cupric sulfate (space group No. 62) was studied in HSE06 (remark: not the ground state), where its computed HOMO-LUMO gap equals 3.457 eV and its max. atomic spin moment ms equals 0.806 μ_B. When it is measured, the ordered moment is 1 μB (for Cu, roughly, by neutron diffraction). A P-on-S substitution (site 3 of 3) in La3NiAlS7 (space group No. 173) (substitution level 1/28) was studied in HSE12s (remark: not the ground state), where its computed HOMO-LUMO gap equals 1.439 eV, its net μ_spin per cell equals 9 μ_B and its max. atomic spin moment ms equals 1.688 μ_B. A Ge-on-As substitution (site 4 of 7) in In6Al2As7Sb (space group No. 156) (x_Ge = 14.3%) was studied in optB88-vdW, where its computed HOMO-LUMO gap equals 0.000 eV. Within HSE06, a neutral Zr monovacancy (site 1 of 2) in ZrPdAs (space group No. 194) (36 atoms per supercell) is found to have a computed HOMO-LUMO gap of 0.000 eV. A neutral In monovacancy (site 2 of 2) in Sc5In2GaN8 (space group No. 8) (32 atoms per supercell) was studied in PBE0, where its computed HOMO-LUMO gap equals 0.000 eV and its max. atomic spin moment ms equals 0.442 μ_B. Within HSE06, a Ga-on-In substitution in InSbSnS (space group No. 160) (substitution level 1/8) is found to have a computed HOMO-LUMO gap of 0.064 eV. Within CAM-B3LYP, Co substituting for Ca in orthorhombic CaTiO3 (space group Pnma) (1 in 8) is found to have a computed HOMO-LUMO gap of 6.569 eV, a net μ_spin per cell of 3 μ_B and a max. atomic spin moment ms of 2.490 μ_B. A Sn-on-Sb substitution in CaZnSbH (space group No. 160) (x_Sn = 25%) was studied in MS2, where its computed HOMO-LUMO gap equals 0.000 eV. Within DD-PBE0, O substituting for F (next to 1 Na and 2 Y) in NaLiY2F8 (space group Cmcm) (1 in 16) is found to have a computed HOMO-LUMO gap of 7.545 eV, a net μ_spin per cell of 1 μ_B and a max. atomic spin moment ms of 0.887 μ_B. Within HSE06+D3(BJ), an O-on-Cl substitution (site 2 of 2) in Cu2SnCl6 (space group No. 146) (substitution level 1/24) is found to have a computed HOMO-LUMO gap of 1.735 eV, a net μ_spin per cell of 1 μ_B and a max. atomic spin moment ms of 0.598 μ_B. Within rSCAN, a neutral Sb-on-In antisite defect (site 5 of 6) in In6P4AsSb (space group No. 156) (36 atoms per supercell) is found to have a computed HOMO-LUMO gap of 0.000 eV. Within HSE12, a neutral Br monovacancy (site 1 of 2) in Cs2ReFBr5 (space group No. 107) (36 atoms per supercell) (remark: not the ground state) is found to have a computed HOMO-LUMO gap of 2.011 eV, a net μ_spin per cell of 13 μ_B and a max. atomic spin moment ms of 3.470 μ_B. Ni substituting for Ti in BaTiO3 (space group Amm2) (1 in 8) was studied in r2SCAN0, where its computed HOMO-LUMO gap equals 2.961 eV. A S-on-Si substitution in C40 moly disilicide (substitution level 1/18) was studied in HSE06, where its computed HOMO-LUMO gap equals 0.000 eV. A C-on-P substitution (site 1 of 2) in In2Al2NP3 (space group No. 25) (substitution level 1/12) was studied in PBEsol (remark: doubtful: the moment doesn't fit the electron count, so bands are partly filled on this k-mesh), where its computed HOMO-LUMO gap equals 0.000 eV. Sn substituting for Pb (next to 2 Se and 4 Te) in Pb4Cd3SeTe6 (space group C2/m) (25% Sn) was studied in HSE06, where its computed HOMO-LUMO gap equals 0.197 eV.